Computed values

| Compound | Symmetry | System | Functional | Remark | Result | experiment |
|---|---|---|---|---|---|---|
| gahnite (Al₂ZnO₄) | - | - | HSE | - | electronic dielectric constant 3.13; refr. index 1.77; birefringence Δn 0.000; optical reflectivity at photon energies below E_g 0.077; α_e 6.54 Å³ per formula unit | refractive index 1.805 (gahnite (spinel), at 589 nm, natural mineral) |
| defect chalcopyrite In₂ZnTe₄ | - | at 300 K | r²SCAN+rVV10 | - | ω at 50% κ_ph accumulation (100 nm grains) 34 cm⁻¹; ω at 90% κ_ph accumulation (100 nm grains) 61 cm⁻¹ | - |
| BeHg₃Te₄ | I4̄2m, No. 121 | - | r²SCAN | - | hole polaron binding energy (Fröhlich model) 8 meV; electron Fröhlich polaron binding energy 3 meV | - |
| MoW₂S₆ | P3m1, No. 156 | holes in the valence band | r²SCAN + spin-orbit coupling | The undoped crystal's own electrons and holes change the coefficient by 10 μV/K or more up to 10¹⁸ per cm³ at 900 K, and the second set's often at heavier doping and lower temperature too. Those values hang on the gap, and on giving electrons and holes the same relaxation time. r2SCAN usually makes a gap too narrow. HSE06 gives these bands a gap of 1.35 eV | 900 K Seebeck coefficient when doped to 1e+18 carriers per cubic centimeter 499 μV/K; 900 K Seebeck coefficient when doped to 1e+19 carriers per cubic centimeter 398 μV/K; 900 K Seebeck coefficient when doped to 1e+20 carriers per cubic centimeter 211 μV/K; 900 K Seebeck coefficient when doped to 1e+21 carriers per cubic centimeter 89 μV/K | - |
| C15 Fe₂Zr | Fd3̄m, No. 227 | - | r²SCAN | - | slope of ω(P) for the highest-energy phonon 4.8 cm-1/GPa; Grüneisen parameter γ_i of the highest-wavenumber mode 1.95; smallest Gruneisen parameter of phonon modes at 50 cm-1 and above 0.69; K_0 134 GPa | bulk modulus 129 GPa (polycrystal, sound velocities) |
| MgInCrO4 | P4122 | - | r²SCAN+U | without LO-TO splitting | ω_max(Γ) 706 cm⁻¹ | - |
| 2H-Ag | - | - | r²SCAN | - | combined compliance S11 + S12 (0 K) 6.08 1/TPa; elastic compliance S13 at 0 K -2.73 1/TPa; elastic compliance S33 at 0 K 8.73 1/TPa | - |
| K5ThF9 | Cmc21 | - | r²SCAN | - | frequency of the most intense Raman mode 462 cm⁻¹; percentage of the total Raman spectral area in the strongest line 33; Raman efficiency (strongest line) 9.4 ×10⁻⁹ per cm per sr; total Raman scattering efficiency S 28 ×10⁻⁹ per cm per sr; Tr(ε_∞)/3 2.06 | - |